Computed values

At the HSE06 level, epsilon-FeSi (P213) shows a calculated minimum direct energy gap of 1.529 eV. Experiment gives FeSi (P213) a smallest direct gap of 0.08 eV (single crystal, 4.2 K, infrared reflectivity and THz spectroscopy).

According to HISS+SOC, the SnPb4S3Se2(100) surface (Imm2, no. 44) (film 8.4 angstroms in thickness) has a calculated minimum direct energy gap of 1.493 eV.

According to HSE12, the ScLuO3(100) surface (Pnma, no. 62) (film 11.3 angstroms in thickness) has a calculated minimum direct energy gap of 5.062 eV.

According to HSE06, the ordered In0.5Al0.5Se(11-20) surface (R3m, no. 160) (film 3.7 angstroms in thickness) has a calculated minimum direct energy gap of 1.430 eV.

According to HSE06, the CaLiAs(001) surface (Pnma, no. 62) (film 3.9 angstroms in thickness) has a calculated minimum direct energy gap of 1.441 eV.

At the HSE06+D3(BJ) level, a two-dimensional (2D) nanosheet of BiSbSe3 (Pmn21, no. 31) (1-layer) shows a calculated minimum direct energy gap of 1.502 eV.

According to HISS+SOC, a sheet of Ca2PbI6 (P-31m) (3 layers) has a calculated minimum direct energy gap of 3.470 eV.

At the PBEsol level, the ZnHgBeTe3(010) surface (Imm2, no. 44) (film 4.3 angstroms in thickness) shows a calculated minimum direct energy gap of 1.579 eV.

According to HSE06, SnMgO2 (Pmm2, no. 25) has a calculated minimum direct energy gap of 2.681 eV.

According to HSE03, the (11-20) surface of GaAlAsSb (R3m) (8.4 Å film) has a calculated minimum direct energy gap of 1.661 eV.

According to HSE06, the SnAg2RaSe4(010) surface (I222, no. 23) (film 11.3 angstroms in thickness) has a calculated minimum direct energy gap of 2.004 eV.

According to HSE06+D3(BJ), the AlGaNP(11-20) surface (P3m1, no. 156) (film 3.5 angstroms in thickness) has a calculated minimum direct energy gap of 3.551 eV.

At the r2SCAN+D3(BJ) level, a two-dimensional (2D) nanosheet of Zr4S5SeTe2 (Pm, no. 6) (1-layer) shows a calculated minimum direct energy gap of 0.359 eV.

At the HSE12s level, a two-dimensional (2D) nanosheet of Sn2ZrS2Se4 (Cm, no. 8) (thickness of 2 layers) shows a calculated minimum direct energy gap of 1.674 eV.

At the optPBE-vdW level, the Zn2Cd3S2Se3(11-20) surface (R3m, no. 160) (film 8.2 angstroms in thickness) shows a calculated minimum direct energy gap of 1.588 eV.

At the HSE06 level, the HfPbO3(11-20) surface (R-3, no. 148) (film 5.6 angstroms in thickness) shows a calculated minimum direct energy gap of 4.087 eV. As measured, bulk HfPbO3 (perovskite, Pbam) has a band gap of 3.4 eV (optical measurement).

At the r²SCAN level, the (10-10) surface of AlGeO3 (P-31m) (16.8 Å film) shows a calculated minimum direct energy gap of 3.814 eV.

According to HSE06, the (010) surface of Ga5P2AsSb2 (Imm2) (8.1 Å film) has a calculated minimum direct energy gap of 1.185 eV.

At the GW (G0W0 from r2SCAN) level, a two-dimensional (2D) nanosheet of ordered InSe0.75S0.25 (Pm, no. 6) (thickness of 2 layers) shows a calculated minimum direct energy gap of 2.456 eV.

According to HSE06, Be2SnGeP4 (I-4) has a calculated minimum direct energy gap of 1.875 eV and a hole conductivity effective mass (directional harmonic mean) of 0.256 m_0.

According to HISS+SOC, the HfLa2CaO6(010) surface (P21/c, no. 14) (film 6.0 angstroms in thickness) has a calculated minimum direct energy gap of 5.068 eV.

According to TPSS, the SnMgN2(110) surface (I-42d, no. 122) (film 5.1 angstroms in thickness) has a calculated minimum direct energy gap of 0.732 eV. In the lab, bulk SnMgN2 (alloy, Fm-3m) shows a band gap of 2.3 eV.

According to HSE06, HgCdMg2Se4 (Cm, no. 8) has a calculated minimum direct energy gap of 1.836 eV and a hole conductivity effective mass (directional harmonic mean) of 0.385 m_0.

At the r2SCAN+D3(BJ) level, the NbTa2O6(101) surface (P42/mnm, no. 136) (film 8.6 angstroms in thickness) shows a calculated minimum direct energy gap of 0.346 eV.

According to HISS+SOC, the (001) surface of Ca2GeS4 (Fddd) (11.3 Å film) has a calculated minimum direct energy gap of 3.789 eV.

At the r2SCAN+rVV10 level, Cs2Ge3Te5 (C2/m, no. 12) (remark: doubtful: the gap is so narrow that the bands may be crossed or inverted) shows a calculated minimum direct energy gap of 0.245 eV.

According to BLYP, the Zn2Cd2MgSe5(11-20) surface (R3m, no. 160) (film 4.1 angstroms in thickness) has a calculated minimum direct energy gap of 2.503 eV.

According to LDA, PdScLiGe (F-43m, no. 216) has a calculated minimum direct energy gap of 1.102 eV.

According to HSE12s, the Zn3HgSTe3(11-20) surface (P3m1, no. 156) (film 10.6 angstroms in thickness) has a calculated minimum direct energy gap of 1.939 eV.

At the r²SCAN level, the AgAuCa4N2(010) surface (Amm2, no. 38) (film 7.0 angstroms in thickness) (remark: doubtful: the gap is so narrow that the bands may be crossed or inverted) shows a calculated minimum direct energy gap of 0.164 eV.

According to PBEsol, the (100) surface of Ga2Al3Sb5 (I-4m2) (4.3 Å film) has a calculated minimum direct energy gap of 1.062 eV.

At the HSE06 level, the ScBN2(11-20) surface (P3m1, no. 156) (film 4.6 angstroms in thickness) shows a calculated minimum direct energy gap of 2.223 eV.